Relaxed structures from a DFT study of Co on La's site in La2O3 (P-3m1)

They can include metastable forms and reference structures, such as a clean host or a free molecule. Learned potentials proposed many of the starting structures, and made any amorphous part.

A periodic cell (24 La and 36 O atoms), relaxed in HSE06:
60
Lattice="7.8705 0 -6.1266 -3.9353 6.8161 -6.1266 3.9353 6.8161 6.1266" pbc="T T T"
O 1.975 5.671 -8.296
O 5.918 5.676 -8.295
O 3.945 9.079 -8.271
La 3.95 4.541 -7.639
La 1.971 7.941 -7.64
La 5.914 7.942 -7.641
O 5.912 3.401 -6.12
O -3.923 6.814 -6.12
O 0.009 6.799 -6.13
O 3.943 6.784 -6.12
O 5.934 10.224 -6.117
La 3.937 2.264 -4.602
La 7.879 2.264 -4.603
La -1.954 5.67 -4.607
La 1.977 5.672 -4.609
La 5.907 5.669 -4.603
La 0.01 9.085 -4.601
La 3.945 9.082 -4.602
La 7.883 9.082 -4.608
La 5.92 12.489 -4.603
O 5.913 1.133 -3.954
O 0.012 4.534 -3.95
O -1.96 7.947 -3.953
O 1.978 7.946 -3.955
O 5.913 7.945 -3.96
O 3.944 11.355 -3.957
O 7.886 11.354 -3.956
O 3.942 4.535 -3.95
O 7.878 4.532 -3.948
O 0.009 2.265 -2.164
O 3.94 2.262 -2.162
O 1.98 5.676 -2.173
O 5.907 5.677 -2.17
O 9.844 5.677 -2.164
O 0.009 9.079 -2.162
O 3.946 9.083 -2.175
O 7.88 9.083 -2.173
O 1.976 12.488 -2.169
La 1.972 1.124 -1.513
La 0.015 4.538 -1.513
La 3.944 4.534 -1.51
La 7.875 4.543 -1.516
La 1.979 7.944 -1.513
La 5.917 7.947 -1.513
La 9.845 7.95 -1.511
La 0.005 11.355 -1.512
La 3.94 11.355 -1.515
O 1.969 3.416 0.006
O 5.889 3.422 0.011
O 0.021 6.807 0.003
O 3.947 6.814 0.005
O 7.863 6.82 -0.003
O 1.992 10.21 0.008
O 5.909 10.211 0.004
La 1.973 5.677 1.519
La 5.907 5.673 1.517
La 3.944 9.08 1.518
O 3.939 4.54 2.177
O 1.979 7.947 2.18
O 5.907 7.942 2.183

A periodic cell (1 Co, 23 La and 36 O atoms, charge +3, net moment 3 μB), relaxed in DD-RSH-CAM with forces of up to 0.12 eV/Å left:
60
Lattice="7.8705 0 -6.1266 -3.9353 6.8161 -6.1266 3.9353 6.8161 6.1266" pbc="T T T"
O 1.859 5.823 -8.395
O 5.853 5.786 -8.389
O 3.802 8.957 -8.399
La 3.883 4.6 -7.687
La 5.83 7.914 -7.535
La 1.921 7.913 -7.343
O 5.571 3.672 -6.248
O 3.934 6.88 -6.136
O 1.931 10.127 -6.093
O 5.719 10.223 -6.116
O 7.744 0.091 -6.033
O 2.036 3.491 -5.981
O 7.778 6.711 -6.048
O 0.02 6.897 -6.041
O 7.058 0.978 -5.115
La 3.817 2.396 -4.717
La 5.937 5.6 -4.622
La -2.002 5.7 -4.604
La 5.784 12.415 -4.619
La 1.943 5.629 -4.458
La 0.074 9.06 -4.481
La 3.934 9.053 -4.473
La 7.855 9.056 -4.55
Co 8.16 2.307 -4.12
O 7.981 4.117 -4.121
O -2.106 8.178 -4.083
O 7.813 11.363 -4.029
O -0.076 4.576 -3.9
O 3.953 4.608 -3.864
O 5.886 7.905 -3.911
O 3.844 11.333 -3.877
O 1.974 7.91 -3.82
O 4.064 2.197 -2.311
O 6.046 5.627 -2.154
O 7.828 9.09 -2.168
O -0.005 2.297 -2.11
O 9.783 5.667 -2.134
O -0.035 9.021 -2.066
O 1.881 12.562 -2.053
O 1.948 5.583 -2.031
O 3.952 9.068 -2.034
La 2.019 1.199 -1.58
La 7.913 4.412 -1.508
La 4.068 4.538 -1.527
La -0.136 4.565 -1.466
La 5.92 7.92 -1.522
La -0.028 11.27 -1.491
La 3.871 11.376 -1.48
La 1.978 7.883 -1.422
La 9.812 8.015 -1.434
O 2.136 3.465 -0.087
O 1.958 10.288 0.026
O 3.949 6.663 0.057
O 7.988 6.948 0.196
La 2.008 5.699 1.578
La 5.851 5.721 1.59
La 3.885 9.14 1.573
O 1.956 7.944 2.173
O 5.859 7.999 2.181
O 3.93 4.501 2.27

A periodic cell (1 Co, 23 La and 36 O atoms, charge +2, net moment 4 μB), relaxed in DD-RSH-CAM with forces of up to 0.15 eV/Å left:
60
Lattice="7.8705 0 -6.1266 -3.9353 6.8161 -6.1266 3.9353 6.8161 6.1266" pbc="T T T"
O 5.943 5.779 -8.416
O 1.863 5.799 -8.319
O 3.944 9.088 -8.129
La 3.918 4.579 -7.652
La 5.899 7.85 -7.473
La 1.925 7.962 -7.478
O 5.633 3.658 -6.305
O 3.968 6.798 -6.151
O 2.022 3.443 -6.147
O 7.783 6.652 -6.093
O -0.084 6.959 -6.08
O 1.937 10.178 -6.104
O 5.896 10.327 -6.096
La 4.005 2.333 -4.698
La 1.967 5.64 -4.557
La 5.927 5.598 -4.61
La -1.972 5.658 -4.627
La -0.083 9.099 -4.626
La 3.895 9.085 -4.553
La 7.866 9.106 -4.594
La 5.872 12.505 -4.556
O 6.414 1.373 -4.138
O 7.923 4.026 -4.058
O -2.421 8.167 -4.066
O -0.036 4.526 -4.002
O 1.941 7.942 -3.96
O 5.874 7.94 -4.001
O 7.852 11.392 -3.966
O 3.944 4.557 -3.934
O 3.913 11.365 -3.935
Co 7.897 2.269 -3.812
O 4.082 2.194 -2.337
O 9.793 5.666 -2.253
O 0.002 2.26 -2.191
O 1.93 5.675 -2.176
O 6.063 5.685 -2.198
O -0.093 8.995 -2.161
O 7.853 9.068 -2.228
O 3.912 9.079 -2.134
O 1.923 12.545 -2.139
La 2.053 1.245 -1.567
La 5.908 7.963 -1.573
La 9.815 7.973 -1.592
La -0.054 4.518 -1.52
La 3.978 4.52 -1.518
La 1.946 7.907 -1.55
La -0.027 11.252 -1.542
La 3.884 11.375 -1.522
La 7.933 4.602 -1.371
O 2.373 3.441 -0.171
O -0.014 13.478 -0.152
O 3.935 6.727 0.024
O 8.061 6.812 0.043
O 1.888 10.293 -0.022
La 2.014 5.622 1.473
La 3.951 9.071 1.497
La 5.864 5.704 1.576
O 1.967 7.924 2.103
O 5.947 7.995 2.112
O 3.942 4.514 2.226

A periodic cell (1 Co, 23 La and 36 O atoms, charge -4, net moment 2 μB), relaxed in DD-RSH-CAM with forces of up to 0.13 eV/Å left:
60
Lattice="7.8705 0 -6.1266 -3.9353 6.8161 -6.1266 3.9353 6.8161 6.1266" pbc="T T T"
O 1.922 5.493 -8.367
O 6.047 5.763 -8.313
La 5.818 8.062 -7.874
La 4.016 4.594 -7.711
La 1.932 7.758 -7.742
O 3.785 9.104 -7.297
O 5.623 3.533 -6.294
O 0.093 6.571 -6.235
O 3.852 6.451 -6.065
O 6.184 10.242 -6.088
La 3.968 9.08 -4.806
La 5.813 5.586 -4.669
La 1.942 5.66 -4.658
La 7.879 9.022 -4.669
La 3.868 2.237 -4.561
La -1.969 5.715 -4.6
La 0.029 9.29 -4.634
La 6.074 12.486 -4.614
O -1.861 7.972 -4.27
Co 8.821 2.851 -4.208
O 5.871 7.902 -4.112
O 1.98 7.99 -4.147
O 3.974 11.333 -4.134
O 8.006 11.251 -3.98
O 5.614 0.993 -3.924
O -0.015 4.497 -3.908
O 3.876 4.459 -3.898
O 7.756 4.51 -3.941
O 5.851 5.7 -2.26
O 3.929 9.056 -2.322
O 1.941 5.734 -2.25
O 0.07 9.031 -2.247
O 7.823 9.052 -2.247
O 2.022 12.473 -2.17
O 9.72 5.791 -2.074
O 3.884 2.227 -2.025
O 0.011 2.27 -2.023
La 7.807 4.577 -1.563
La 5.876 7.949 -1.584
La 2.006 7.968 -1.589
La 3.922 11.283 -1.576
La 0.043 4.567 -1.456
La 3.901 4.552 -1.492
La -0.096 11.355 -1.537
La 1.924 1.057 -1.397
La 9.792 8.043 -1.436
O 3.962 6.943 -0.063
O 7.667 6.932 -0.074
O 2.057 10.047 -0.052
O 0.038 13.285 -0.117
O 2.104 3.705 -0.004
O 5.761 10.117 0.024
O 5.616 3.77 0.092
O 0.169 6.734 0.067
La 5.934 5.719 1.512
La 1.892 5.672 1.601
La 3.927 9.084 1.551
O 3.949 4.719 2.236
O 2.002 7.972 2.274
O 5.856 7.971 2.303

A periodic cell (1 Co, 23 La and 36 O atoms, charge -4, net moment 2 μB), relaxed in DD-RSH-CAM with forces of up to 0.16 eV/Å left:
60
Lattice="7.8705 0 -6.1266 -3.9353 6.8161 -6.1266 3.9353 6.8161 6.1266" pbc="T T T"
O 1.997 5.507 -8.414
O 6.042 5.839 -8.354
La 4.029 4.565 -7.727
La 1.923 7.747 -7.708
La 5.839 8.089 -7.597
O 3.76 9.061 -7.086
O 5.577 3.486 -6.295
O 0.325 6.43 -6.255
O 3.888 6.372 -6.078
O 6.164 10.248 -6.099
O -1.831 7.972 -5.05
La 1.985 5.639 -4.652
La 5.794 5.554 -4.653
La 7.907 9.045 -4.652
La 3.944 9.119 -4.701
La 3.873 2.234 -4.571
La -1.916 5.694 -4.628
La 0.052 9.303 -4.617
La 6.023 12.508 -4.639
Co 8.821 2.664 -4.25
O 7.742 4.409 -4.073
O 5.871 7.894 -4.135
O 1.983 7.996 -4.104
O 3.955 11.359 -4.071
O 8.022 11.327 -4.019
O 5.58 0.985 -3.868
O -0.011 4.515 -3.892
O 3.91 4.438 -3.844
O 5.895 5.677 -2.258
O 7.803 9.058 -2.278
O 1.946 5.743 -2.241
O 9.626 5.744 -2.153
O 0.055 8.999 -2.224
O 3.951 9.048 -2.246
O 2.004 12.486 -2.092
O 0 2.32 -2.032
O 3.882 2.225 -1.9
La 7.813 4.466 -1.632
La 5.902 7.93 -1.575
La 1.991 7.958 -1.559
La 3.964 11.305 -1.558
La 0.053 4.598 -1.457
La 3.899 4.57 -1.455
La -0.133 11.37 -1.547
La 9.817 8.004 -1.438
La 1.875 1.095 -1.347
O 11.566 6.53 -0.237
O 2.011 3.827 -0.006
O 0.214 6.83 0.047
O 3.966 6.897 -0.042
O 7.697 6.975 -0.038
O 2.059 10.12 0.014
O 5.804 10.138 0.035
O 5.587 3.787 0.154
La 5.917 5.741 1.542
La 1.891 5.69 1.582
La 3.938 9.097 1.555
O 3.94 4.732 2.259
O 2.019 7.988 2.271
O 5.857 7.994 2.267

A periodic cell (1 Co, 23 La and 36 O atoms, charge -3, net moment 1 μB), relaxed in DD-RSH-CAM with forces of up to 0.12 eV/Å left:
60
Lattice="7.8705 0 -6.1266 -3.9353 6.8161 -6.1266 3.9353 6.8161 6.1266" pbc="T T T"
O 1.958 5.594 -8.365
O 5.936 5.763 -8.301
La 5.957 8.07 -7.788
La 3.967 4.529 -7.657
La 1.872 7.819 -7.659
O 3.849 9.01 -7.398
O 5.602 3.498 -6.277
O 0.036 6.644 -6.201
O 6.183 10.259 -6.116
O 3.832 6.436 -6.027
La 3.945 9.076 -4.803
La 5.806 5.599 -4.651
La 7.881 9.078 -4.659
La -1.938 5.694 -4.609
La 1.968 5.652 -4.621
La -0.001 9.257 -4.622
La 5.997 12.511 -4.643
La 3.957 2.215 -4.546
Co 8.844 2.854 -4.182
O -1.927 7.935 -4.086
O 5.872 7.917 -4.109
O 1.984 7.979 -4.115
O 3.987 11.331 -4.119
O 7.781 4.538 -4
O 7.953 11.355 -3.956
O -0.017 4.523 -3.886
O 3.895 4.455 -3.867
O 5.774 1.039 -3.85
O 7.823 9.05 -2.259
O 3.953 9.073 -2.316
O 1.946 5.727 -2.209
O 5.894 5.69 -2.224
O 0.119 9.07 -2.241
O 2.036 12.481 -2.213
O 0.008 2.296 -2.068
O 9.737 5.785 -2.137
O 3.888 2.227 -2.047
La 7.864 4.514 -1.627
La 5.883 7.945 -1.591
La 2.032 7.971 -1.577
La 3.943 11.304 -1.585
La -0.071 11.388 -1.562
La 3.915 4.546 -1.477
La 0.015 4.577 -1.453
La 9.815 8.026 -1.462
La 1.902 1.072 -1.444
O 0.034 13.34 -0.169
O 3.984 6.936 -0.075
O 2.106 3.657 -0.005
O 0.105 6.828 -0.018
O 7.809 6.937 -0.006
O 2.087 10.135 -0.025
O 5.792 10.182 -0.022
O 5.661 3.649 0.086
La 5.946 5.71 1.488
La 3.946 9.102 1.545
La 1.913 5.687 1.561
O 3.962 4.71 2.19
O 2.004 7.989 2.22
O 5.882 7.973 2.255

A periodic cell (1 Co, 23 La and 36 O atoms, charge -3, net moment 3 μB), relaxed in DD-RSH-CAM with forces of up to 0.12 eV/Å left:
60
Lattice="7.8705 0 -6.1266 -3.9353 6.8161 -6.1266 3.9353 6.8161 6.1266" pbc="T T T"
O 1.946 5.598 -8.361
O 5.937 5.789 -8.321
La 5.957 8.109 -7.777
La 3.96 4.538 -7.67
La 1.859 7.816 -7.636
O 3.837 8.989 -7.331
O 5.583 3.503 -6.287
O 0.026 6.629 -6.191
O 6.172 10.262 -6.12
O 3.821 6.403 -6.012
La 3.944 9.07 -4.78
La 5.795 5.595 -4.658
La 7.887 9.075 -4.661
La 1.962 5.642 -4.615
La -1.954 5.685 -4.633
La 0.024 9.268 -4.608
La 6.002 12.527 -4.636
La 3.973 2.224 -4.53
Co 8.829 2.825 -4.289
O -2.022 7.957 -4.17
O 7.772 4.47 -4.102
O 5.876 7.908 -4.11
O 1.99 7.965 -4.103
O 4 11.327 -4.12
O 7.948 11.357 -3.965
O -0.029 4.527 -3.876
O 5.797 1.059 -3.827
O 3.9 4.462 -3.847
O 3.967 9.062 -2.297
O 7.818 9.052 -2.266
O 1.949 5.707 -2.193
O 5.921 5.667 -2.235
O 0.146 9.05 -2.243
O 2.036 12.477 -2.22
O 0.015 2.313 -2.059
O 9.703 5.832 -2.149
O 3.877 2.227 -2.019
La 7.901 4.478 -1.633
La 5.897 7.932 -1.592
La 2.045 7.951 -1.562
La 3.936 11.294 -1.582
La -0.108 11.38 -1.587
La 3.923 4.543 -1.467
La 0.004 4.598 -1.456
La 9.813 8.055 -1.458
La 1.897 1.054 -1.444
O 0.009 13.335 -0.188
O 4 6.919 -0.078
O 2.063 3.637 0.038
O 0.132 6.862 -0.016
O 7.833 6.979 0.025
O 2.098 10.137 -0.01
O 5.793 10.183 -0.009
O 5.653 3.633 0.108
La 5.976 5.723 1.478
La 3.956 9.11 1.544
La 1.941 5.708 1.573
O 3.992 4.742 2.165
O 2.015 8.007 2.225
O 5.891 7.982 2.264

A periodic cell (1 Co, 23 La and 36 O atoms, charge -2, net moment 2 μB), relaxed in DD-RSH-CAM with forces of up to 0.11 eV/Å left:
60
Lattice="7.8705 0 -6.1266 -3.9353 6.8161 -6.1266 3.9353 6.8161 6.1266" pbc="T T T"
O 1.942 5.646 -8.325
O 5.937 5.745 -8.324
O 3.886 9.048 -8.032
La 3.967 4.534 -7.658
La 1.904 7.899 -7.717
La 5.957 7.998 -7.669
O 5.62 3.54 -6.29
O 3.907 6.653 -6.071
O -0.066 6.767 -6.132
O 6.048 10.18 -6.144
La 3.93 9.044 -4.696
La 3.95 2.232 -4.594
La 5.853 5.593 -4.647
La -1.979 5.708 -4.623
La 1.946 5.669 -4.632
La 7.883 9.057 -4.622
La -0.046 9.171 -4.621
La 5.974 12.513 -4.629
O 1.964 7.956 -4.057
O 3.98 11.32 -4.068
O 7.809 4.428 -3.991
O 5.888 7.909 -4.04
O -2.069 7.982 -4.036
O 5.796 1.058 -3.934
O -0.024 4.522 -3.93
O 3.893 4.499 -3.934
O 7.913 11.333 -3.948
Co 8.495 2.628 -3.847
O 3.937 9.063 -2.296
O 1.934 5.701 -2.232
O 5.927 5.67 -2.217
O 9.761 5.749 -2.157
O 0.067 9.01 -2.219
O 7.843 9.041 -2.226
O 2.026 12.468 -2.222
O 3.898 2.233 -2.149
O -0.001 2.269 -2.105
La 2.005 7.933 -1.561
La 5.891 7.931 -1.57
La 3.936 11.306 -1.571
La -0.048 11.351 -1.55
La 1.928 1.076 -1.481
La 0.005 4.542 -1.483
La 3.909 4.534 -1.516
La 7.874 4.557 -1.53
La 9.825 7.991 -1.475
O 0.04 13.29 -0.158
O 2.17 3.618 -0.084
O 3.959 6.871 -0.078
O 5.785 3.503 0.036
O 0.044 6.769 0.005
O 7.818 6.851 -0.034
O 2.038 10.133 -0.036
O 5.792 10.185 -0.04
La 1.93 5.614 1.55
La 5.935 5.679 1.5
La 3.932 9.085 1.526
O 3.969 4.623 2.179
O 1.987 7.944 2.198
O 5.883 7.949 2.203
